Simulation summary

compound	symmetry	system	experiment	method	theoretical band gap [eV]
NiSe	P63/m	(0001) surface, 7.5 Å film	-	GGA-PBEsol	0.00
monoclinic Cu2SiS3	Cc	-	band gap = 2.56 eV (powder)	GGA-PBEsol	1.23
In3Te2(11-20) slab	R-3m	6.5 Å film	-	GGA-PBEsol	0.00
Ta5Nb4Pt	P4/mmm	-	-	r²SCAN	0.00
Li4CuNBr2(1 0 0) slab	Immm	3.6 Å film	-	r²SCAN	1.96
W6Ag	R-3	(10-11) surface, 7.8 Å film	-	HSE06	0.00
LaAuAs	P63/mmc	-	-	r²SCAN	0.00
Ta2W	Cmcm	-	-	HSE06	0.00
Y8InGa3O2	Pm	-	-	GGA-PBEsol	0.00
ZrTaCSn	P-3m1	-	-	HSE06	0.00
K2AgVCl6(10-10) slab	P-3m1	5.9 Å film	-	HSE06	2.67
CaY3Bi4(0 1 0) slab	P2/c	8.8 Å film	-	HSEsol	0.00
Pb4SSeTe2(0 1 0) slab	C2/m	6.6 Å film	-	HSE06	0.40
YAlCO	P63mc	-	-	N12-SX	2.24
TaNb3O8F4	Pmm2	-	-	r²SCAN	2.39
MoCoGe(0 0 1) slab	Pnma	10.4 Å film	-	HSE06	0.00
BaRu2O6	Pbam	(100) surface, 6.0 Å film	-	SCAN+rVV10	0.00
Ti4AlGeN2(11-20) slab	P-6m2	6.0 Å film	-	HSE06	0.00
Ti2Ge(1 0 1) slab	I4/mcm	3.9 Å film	-	HISS	0.00
SrTl	-	(110)-oriented film, about 8 Å thick, with Li for the outermost Sr	-	HSE06	0.00
Pt3Cu4Pb	P-1	-	-	HISS	0.00
FeSi-type OsSi	-	-	band gap = 0.34 eV (direct)	HSEsol	1.14
Sc6SbSe5(0 1 0) slab	C2/m	17.4 Å film	-	HSE12s	0.00
ZnGaSnSb3	Imm2	-	-	r²SCAN	0.00
SrWGaO5	C2/c	(010) surface, 9.1 Å film	-	HISS	3.10
Zr3TiTa2Ge4	Amm2	-	-	PBEsol+DMFT	0.00
MnAlB	P2/m	-	-	optB86b-vdW	0.00
AlB2-type TaB2(10-11) slab	-	12.4 Å film	bulk TaB2 (P6/mmm): band gap = 0 eV (metallic, no gap)	HSE06	0.00
YTlSSe	P63mc	(11-20) surface, 10.1 Å film	-	HISS	2.63
Cs2SnCl2At2(1 0 0) slab	I4/mmm	5.6 Å film	-	HSE06	3.23
W2Pt4Ni3	-	(100)-oriented film, about 8 Å thick (on the ordered crystal's own axes), with Co for the outermost Ni	-	HSE06	0.00
ScTe2	Immm	-	-	HISS	0.00